Calculated properties

Calculations on Pt3TeSSe4 (space group Cm, no. 8) with r²SCAN (remark: doubtful: it includes the strain energy of another functional's geometry) yield a formation energy per atom of -0.43 eV per atom.

With MACE-MPA-0 (machine-learned potential), we obtain for K<sub>3</sub>TaNb<sub>2</sub>O<sub>9</sub> (potassium tantalum niobium oxide) (space group Amm2) a formation energy per atom of -2.67 eV per atom.

Calculations on HfSiC2 (space group Cm) with GGA-PBE (remark: doubtful: it includes the strain energy of another functional's geometry) yield a formation energy per atom of -0.05 eV per atom.

With rSCAN, we obtain for Pb2ZnS3 (space group P-3m1) (remark: doubtful: it includes the strain energy of another functional's geometry) a formation energy per atom of -0.60 eV per atom.

With MACE-MPA-0 (machine-learned potential), we obtain for Na<sub>2</sub>MnCoAs<sub>2</sub> (sodium manganese cobalt arsenide) (space group P-4m2) a formation energy per atom of -0.37 eV per atom.

Calculations on Ag<sub>2</sub>CaSiO<sub>4</sub> (space group I-42m) with r2SCAN+rVV10 (remark: doubtful: it includes the strain energy of another functional's geometry) yield a formation energy per atom of -2.03 eV per atom.

With TPSS, we obtain for Fe2Co2PtNi (space group P4/mmm) (remark: doubtful: it includes the strain energy of another functional's geometry) a formation energy per atom of -0.02 eV per atom.

Calculations on CdI2-type SiS<sub>2</sub> with optB88-vdW yield a formation energy per atom of -0.68 eV per atom. In the lab, SiS2 (Ibam) shows a formation enthalpy of -250 kJ/mol (298 K, thermochemical tables).